- Na2SeO3 (sodium selenite) (space group P321, No. 150): PBEsol effective mass of electrons 1.16 m₀
- In2Ga2Al3P7 (space group I-4m2): PBE (remark: doubtful) effective mass of electrons 0.20 m₀
- AlH3 (aluminum hydride) (space group R-3c, No. 167), uniaxially strained by -2% along [0001]: PBE effective mass of electrons 0.31 m₀
- HfGeTi2O8 (space group Pmm2, No. 25), (001) plane strained biaxially by -1%: rVV10 effective mass of electrons 0.55 m₀
- Ca3PbF8 (space group Pm-3m): LDA (VWN) effective mass of electrons 1.07 m₀
- SnGeBi4Te8, two-dimensional structure: PW91 effective mass of electrons 0.10 m₀
- SiO2 (silica) (space group Pna2_1, No. 33), uniaxially strained by +2.4% along [001]: PBEsol effective mass of electrons 0.54 m₀; vs experiment: SiO2 (amorphous): electron mass = 0.5 m_e (film, tunnelling effective mass, thermally grown thin oxide, Fowler-Nordheim tunnelling)
- Zn3S2Se (space group P3m1, No. 156), (11-20) plane strained biaxially by -2.4%: PBE effective mass of electrons 0.15 m₀
- ordered In0.5Ga0.5Se, two-dimensional structure: PBEsol effective mass of electrons 0.15 m₀
- ordered Ge0.5Si0.5O2 (space group C222_1, No. 20): WC effective mass of electrons 0.55 m₀
- La2ScAlO6 (space group P4/mmm, No. 123): PBE effective mass of electrons 0.65 m₀
- double perovskite Cs2CuBiCl6, under 4 GPa pressure: PBE+D3 effective mass of electrons 0.38 m₀
- Cd2MgS2Se (space group Imm2, No. 44): PBEsol effective mass of electrons 0.15 m₀
- BaSrTi2O6 (BST50) (space group P4/mmm, No. 123): PBE effective mass of electrons 0.59 m₀
- WSe2 (tungsten diselenide), two-dimensional structure: PBE effective mass of electrons 0.33 m₀
- AlB7N8 (space group Imm2): PBE+D3(BJ) (remark: doubtful) effective mass of electrons 0.96 m₀
- In2BP2As (space group Imm2, No. 44): PBEsol (remark: doubtful: the gap is so narrow that the bands may be inverted) effective mass of electrons 0.28 m₀
- Na3AuO (space group Pm-3m, No. 221): LDA (VWN) effective mass of electrons 0.23 m₀
- Cs2LiLuCl6 (space group R-3m), +2.4% uniaxial strain along [11-20]: rSCAN effective mass of electrons 1.20 m₀
- InGaP2 (space group P3m1), -1.5% biaxial strain in the (10-10) plane: PBE effective mass of electrons 0.08 m₀; vs experiment: InGaP2 (alloy, F-43m): electron mass = 0.092 m_e (film, optically detected cyclotron resonance)
- wurtz-stannite Li2CdSnS4, (010) plane strained biaxially by -1.5%: PBE effective mass of electrons 0.28 m₀
- B6N5As (space group R32, No. 155), under 3 GPa pressure: rev-vdW-DF2 effective mass of electrons 0.66 m₀
- Ba2AlSbO6 (space group P4/mmm, No. 123): r2SCAN+D3(BJ)-ATM effective mass of electrons 0.30 m₀
- Pb2TiSnO6 (space group P4/mmm, No. 123): PBE effective mass of electrons 0.30 m₀